First-principles data

When BSb (F-43m) (on the r2SCAN structure) is calculated with DD-r²SCANH with spin-orbit coupling, the calculated electronic band gap is 1.1 eV.
We ran HSE06+D3 on Hg7InS6Cl5 (P-1) and found that its calculated electronic band gap is 2.6 eV. In the lab, Hg7InS6Cl5 (triclinic) shows a band gap of 2.54 eV.
We ran G0W0 from r²SCAN on rock-salt HoN (r2SCAN-optimized structure) (remark: 4f levels left out) and found that its calculated electronic band gap is 0.9 eV. Experimentally, HoN (Fm-3m) has a smallest direct gap of 1.48 eV (film, optical spectroscopy).
We ran HLE17 on InVO4 (Cmcm) (on the r2SCAN structure) and found that its calculated electronic band gap is 3.2 eV.
We ran revPBE+D3 on K2AgVS4 (Fddd) and found that its calculated electronic band gap is 1.3 eV.
When K3Ta2AsS11 (Cc) is calculated with vdW-DF2, the calculated electronic band gap is 1.8 eV. In experiments on it, the optical gap is 2.21 eV (powder, electronic absorption spectroscopy).
When covellite CuS is calculated with AM05, the calculated electronic band gap is 0.0 eV.
When VOCl (Pmmn) is calculated with B3LYP (remark: it relaxed far from the starting structure), the calculated electronic band gap is 3.2 eV. When it is measured, the band gap is 2.0 eV.
We ran G0W0 from r²SCAN on beta-GeS2 (lattice parameters and atomic positions from r2SCAN+rVV10) and found that its calculated electronic band gap is 4.1 eV. When GeS2 (phase not stated) is measured, the band gap is 3.4 eV.
We ran BLYP on orthorhombic GeS (remark: it relaxed far from the starting structure) and found that its calculated electronic band gap is 2.0 eV. In experiments on it, the band gap is 1.65 eV (orthorhombic, direct).
We ran G0W0 from r²SCAN on Nb3Se5Cl7 (P21/m) (on the r2SCAN+rVV10 structure) and found that its calculated electronic band gap is 2.2 eV. Experimentally, Nb3Se5Cl7 (P21/m) has a band gap of 1.49 eV (monoclinic, 300 K).
When chalcopyrite AgFeSe2 (r2SCAN-optimized structure) is calculated with GLLB-SC, the calculated electronic band gap is 1.9 eV. Measurements on it find a band gap of 0.23 eV (chalcopyrite).
We ran PBE0 on BaEu2ZnO5 (Pnma) and found that its calculated electronic band gap is 3.9 eV.
We ran LAK on B20 FeGe and found that its calculated electronic band gap is 0.0 eV. When it is measured, the band gap is 0 eV (a metal, no gap).
When AgTaO3 (R3c) (r2SCAN-optimized structure) is calculated with mBJ, the calculated electronic band gap is 2.6 eV.
When CsCl-type CsBr is calculated with HSE, the calculated electronic band gap is 5.5 eV. When it is measured, the band gap is 7.3 eV.